| formula | space group | case | measured | functional | remark | result |
|---|---|---|---|---|---|---|
| AgYBaS₂Se | Cmcm, #63 | V(Ba)⁰, 36-atom cell | - | HSE06 | - | calculated largest energy gap near the Fermi level 2.486 eV; calculated energy gap between occupied and unoccupied states 0.000 eV |
| Zn₃PbS₄ | P4̄3m, #215 | Li(Zn), 1 in 12 | - | HSE06 | - | calculated largest energy gap near the Fermi level 1.695 eV; calculated energy gap between occupied and unoccupied states 0.000 eV |
| HgCa₂I₄ | R3̄m, #166 | V(Hg)⁰, 28-atom cell | - | evGW0@r2SCAN | - | calculated largest energy gap near the Fermi level 5.690 eV; calculated energy gap between occupied and unoccupied states 5.690 eV |
| KIBr6 | C2/m | - | - | ωB97X | - | calculated largest energy gap near the Fermi level 5.891 eV; calculated energy gap between occupied and unoccupied states 5.891 eV |
| FeVO₄ (iron orthovanadate) | Imma, #74 | v(V)⁰, 24-atom cell | undoped FeVO4 (P-1): optical gap = 2.1 eV | CAM-B3LYP | doubtful | calculated largest energy gap near the Fermi level 4.527 eV; calculated energy gap between occupied and unoccupied states 4.527 eV; total spin moment per cell 1 μB; largest atomic spin magnetic moment 3.417 μB |
| CdZn3Sn2O8 | R-3m | neutral Zn-on-Sn antisite, 28-atom cell | - | HSE06 | doubtful | calculated largest energy gap near the Fermi level 0.937 eV |
| HgCN₂ (mercuric cyanamide) | P2₁/c, #14 | Bi(Hg), 1 in 8 | - | HSE06 | doubtful | calculated largest energy gap near the Fermi level 1.472 eV |
| AgScCs₂F₆ | Fm3̄m, #225 | Agᵢ⁰, 40-atom cell | - | WC | doubtful: the moment doesn't fit the electron count, so bands are partly filled on this k-mesh | calculated largest energy gap near the Fermi level 2.678 eV; calculated energy gap between occupied and unoccupied states 0.000 eV |
| trigonal Se | P3121 | - | band gap = 1.79 eV | r2SCAN+D3(BJ) | - | calculated largest energy gap near the Fermi level 1.123 eV; calculated energy gap between occupied and unoccupied states 1.123 eV |
| Ga₂S₂Te | I4₁md, #109 | Br(S), 1 in 12 | - | HSE06 | - | calculated largest energy gap near the Fermi level 2.372 eV; calculated energy gap between occupied and unoccupied states 0.000 eV |
| MgGeP₂ (magnesium germanium diphosphide) | P4̄m2, #115 | V(P)⁰, 32-atom cell | undoped MgGeP2 (sphalerite, F-43m): band gap = 2.0 eV | HSE06 | - | calculated largest energy gap near the Fermi level 0.370 eV; calculated energy gap between occupied and unoccupied states 0.000 eV |
| ZnBaCO₃F₂ | P6₃/m, #176 | B(C), 16.7% B | - | r2SCAN+D3(BJ) | - | calculated largest energy gap near the Fermi level 5.481 eV; calculated energy gap between occupied and unoccupied states 0.322 eV |
| InAs (indium monoarsenide) | P4₂/mnm, #136 | Inᵢ⁰, 32-atom cell | InAs (F-43m): band gap = 0.42 eV (at 2 K, by photoluminescence, on a single crystal) | HSE06 | - | calculated largest energy gap near the Fermi level 0.399 eV; calculated energy gap between occupied and unoccupied states 0.000 eV |
| Zn4SSe3 | Amm2 | B substituting for Zn (next to 4 Se), 1 in 16 | - | HSE06 | - | calculated largest energy gap near the Fermi level 2.427 eV; calculated energy gap between occupied and unoccupied states 0.000 eV |
| CaAl₂O₄ (calcium monoaluminate) | P2₁/m, #11 | Pb(Al) (site 1 of 2), 1 in 8 | - | PBEsol | doubtful | calculated largest energy gap near the Fermi level 2.071 eV |
| ordered Ga₀.₂Al₀.₈P₀.₄As₀.₆ | R3m, #160 | Ge(Ga), 1 in 4 | - | HSE06 | - | calculated largest energy gap near the Fermi level 1.456 eV; calculated energy gap between occupied and unoccupied states 0.000 eV |